When Ca2MgH6 (space group P-3m1) is calculated with hybrid DFT (HSE06), the theoretical bandgap is 2.93 eV.
We ran DFT (r2SCAN) on cubic Laves phase Co2Ti and found that its average partial charge on titanium by Bader partitioning is 1.35 e and its average partial charge on cobalt by Bader partitioning is -0.67 e.
When trigonal SnFe2Ba3O9 (space group P-3m1, No. 164) is calculated with r2SCAN+U, the average Bader volume per Ba atom is 20.5 Å3, the average Bader volume per Fe atom is 7.2 Å3, the average Bader volume per Sn atom is 9.6 Å3 and the average Bader volume per O atom is 12.2 Å3.
When tetragonal OsMnCaP2 (space group I-4m2, No. 119) is calculated with hybrid DFT (HSE06), the theoretical bandgap is 0.00 eV.
When orthorhombic Bi2Rh2NbY (space group Pmn2_1, No. 31) is calculated with hybrid DFT (HSE06), the theoretical bandgap is 1.03 eV.
When triclinic Re2MoTe4 (space group P1, No. 1) is calculated with r2SCAN+rVV10, the average volume per atom is 25.2 Å³ per atom.
When triclinic Be2HgCs2I6 (space group P-1, No. 2) is calculated with r2SCAN+rVV10, the ΔH_f is -0.98 eV per atom.
We ran r2SCAN+rVV10 on rhombohedral Al2TlKBr8 (space group R-3, No. 148) and found that its average partial charge on potassium by Bader partitioning is 0.87 e, its average partial charge on thallium by Bader partitioning is 0.78 e, its average partial charge on aluminum by Bader partitioning is 2.36 e and its average partial charge on bromine by Bader partitioning is -0.80 e.
We ran DFT (r2SCAN) on hexagonal AuCu6Pd (space group P-6m2, No. 187) and found that its unscreened free-carrier plasma energy ħω_p is 6.87 eV, its lowest bare plasma energy over all polarisations is 6.44 eV, its −ε_1/ε_2 at 633 nm is 0.81, its solar absorptance α_s (opaque) is 27 %, its visible light transmittance of a 10 nm film is 31 % and its spectral width of the indefinite-permittivity range is 0.00 eV.
When tetragonal Bi2InPt7P2 (space group I4/mmm, No. 139) is calculated with DFT (r2SCAN), the average partial charge on platinum by Bader partitioning is -0.44 e, the average partial charge on indium by Bader partitioning is 1.13 e, the average partial charge on bismuth by Bader partitioning is 0.68 e and the average partial charge on phosphorus by Bader partitioning is 0.30 e.
When monoclinic Ga7ZnAg3 (space group C2/m, No. 12) is calculated with DFT (r2SCAN), the zinc electric field gradient (V_zz) is -3.67 ×10²¹ V/m², the EFG asymmetry parameter η at the Zn site is 0.56, the absolute value of the nuclear quadrupole coupling constant of zinc is 10.8 MHz and the Zn NQR frequency ν_NQR (highest line) is 3.08 MHz.
When cubic Be13Pr (space group Fm-3c, No. 226) is calculated with DFT (r2SCAN), the wavelength of the reflectance dip is 410 nm and the reflectance R(λ_dip) is 42 %.
When orthorhombic Pt3Pd2Ti (space group Cmmm, No. 65) is calculated with DFT (r2SCAN), the modulus of elasticity in shear is 87.0 GPa, the E is 232 GPa, the transverse contraction ratio is 0.33, the density ρ is 15.6 g/cm³, the bulk modulus under hydrostatic loading is 230 GPa and the universal anisotropy index (5G_V/G_R + K_V/K_R − 6) is 0.62.
When hexagonal YTe (space group P6_3/mmc, No. 194) is calculated with r2SCAN+rVV10, the average volume per atom is 29.3 Å³ per atom. Experimentally, YTe (Fm-3m) has a volume of 28.57 Å³/atom (diffraction).
When monoclinic NpSrLi2Se4 (space group P2/m, No. 10) is calculated with r2SCAN shifted to the HSE06 gap, the refractive index in the long-wavelength limit is 2.44, the ε_inf is 5.96, the refractive index at 589 nm is 2.82, the zero-frequency electronic birefringence Δn(0) is 0.179, the 589 nm birefringence is 0.292 and the direct-transition absorption onset at α = 1 × 10⁴ cm⁻¹ is 2.09 eV.
We ran DFT (r2SCAN) on tetragonal Ir5TaTi4 (space group P4/mmm, No. 123) and found that its ΔH_f is -0.88 eV per atom.